r2SCAN+rVV10 run on MgH2F4 in P21/c finished: lowest optical phonon frequency at Γ = 89 cm^-1, highest zone-centre phonon wavenumber with the longitudinal-optical (LO) correction = 2941 cm^-1
r2SCAN+rVV10 run on CsNb2Cl7 in Fdd2 finished: average volume per atom = 26.1 Å³/atom
DFT (r2SCAN) run on VFe2B2 in Cmmm finished: maximum local magnetic moment = 2.37 μB, μ_0M_s = 0.00 T, absolute DOS spin polarization at EF = 0.0 %, lowest energy among non-FM spin configurations, referenced to FM = -54.8 meV per magnetic atom
r2SCAN+U run on SrNb2O6 in Amm2 finished: formation energy from the elements = -3.19 eV/atom
r2SCAN+U run on tetragonal LiMnO2 in I41/amd finished: relative volume increase over the lattice with all lithium extracted = 12.5 %, average voltage for full Li extraction = 3.33 V, average binding energy of the Li atoms = 3.33 eV/atom, decomposition energy after full lithium extraction (negative if stable) = 67 meV per atom, E_hull after complete Li extraction = 67 meV per atom
r2SCAN linear response, Monte Carlo run on α-Fe2O3 finished: Néel temperature from linear-response theory = 1044 K; vs lab value: Néel temperature = 675 °C (hematite (α))
r2SCAN+U run on NiMnO2 in Fd-3m finished: maximum local magnetic moment = 4.20 μB, μ_0M_s = 0.00 T, lowest energy among non-FM spin configurations, referenced to FM = -94 meV per magnetic atom
r2SCAN+rVV10 run on ordered CuTe0.5Se0.5 in P21 finished: computed Eg = 0.00 eV
HSEsol run on Rb2CuAuI6 in C2/m finished: formation energy from the elements = -0.76 eV/atom
HSEsol run on CsCu2I3 in Cmcm finished: computed Eg = 3.48 eV
r2SCAN+U run on Cs2TiVCl6 in P-3m1 finished: computed smallest valence-to-conduction band separation at the same k-point = 2.06 eV
PBE+U run on CsFeO2 in P41212 finished: average volume per atom = 19.3 Å³/atom
DFT (PBEsol) run on Cu2P2O7 in C2/m finished: average volume per atom = 14.2 Å³/atom; vs lab value: Cu2P2O7 (C2/c): volume = 10.97 Å³/atom (diffraction)
DFT (r2SCAN) run on SrFe4B4 in P42/n finished: computed Eg = 0.00 eV
r2SCAN+rVV10 run on Cs3CdTl5 in Cmcm finished: density ρ = 7.00 g/cm³, E_compound − E_competing phases = 29 meV per atom, cohesive energy Ec = 1.88 eV/atom, DOS at EF = 0.36 per eV per atom
DFT (r2SCAN) run on Ta2V3Os3 in Pm finished: average volume per atom = 14.8 Å³/atom
DFT (PBE) run on YTiGe in I4/mmm finished: computed Eg = 0.00 eV
HSE06+D3 run on ordered Hg0.5Cd0.5O in C2/m finished: computed Eg = 2.06 eV
hybrid DFT (HSE06) run on Rb2NiPdF6 in P4/mmm finished: magnetization M = 0.00 μB per atom
r2SCAN+rVV10 run on K2SnBr6 in R-3 finished: average volume per atom = 32.0 Å³/atom
DFT (r2SCAN) run on DyAsS in Pnma finished: density ρ = 7.22 g/cm³, E_compound − E_competing phases = -61 meV per atom, DOS at EF = 0.01 per eV per atom
r2SCAN+rVV10 run on Ba2TeF2 in P4/mmm finished: density ρ = 5.49 g/cm³, cohesive energy Ec = 5.10 eV/atom
DFT (r2SCAN) run on KLaTe2 in R-3m finished: r2SCAN high-frequency relative permittivity = 5.66
hybrid DFT (HSE06) run on ordered TeI0.75Cl0.25 in P-1 finished: computed Eg = 1.73 eV